First-principles data

K3Ag3P2 [Pmmm] | DFT-PBEsol | volume: 37 Å³ per atom
TiNbCo6 [P-6m2] | DFT-r2SCAN (remark: doubtful) | volume: 12 Å³ per atom
IrCoRuSi<sub>6</sub> [No. 44] | DFT-PBE | volume: 14 Å³ per atom
beta-Zr<sub>2</sub>N<sub>2</sub>S | DFT-PBE | volume: 15 Å³ per atom [experiment: volume = 14.47 Å³/atom (diffraction)]
In2BiSe4 [P4/nnc] | SevenNet-l3i5 (machine-learned potential) | volume: 32 Å³ per atom
K<sub>2</sub>AlBZrO<sub>6</sub> [No. 160] | DFT-PBE | volume: 15 Å³ per atom
columbium | DFT-PBEsol | volume: 17 Å³ per atom [experiment: volume = 18.07 Å³/atom (diffraction)]
GeSb [F-43m] | MACE-MPA-0 (machine-learned potential) | volume: 34 Å³ per atom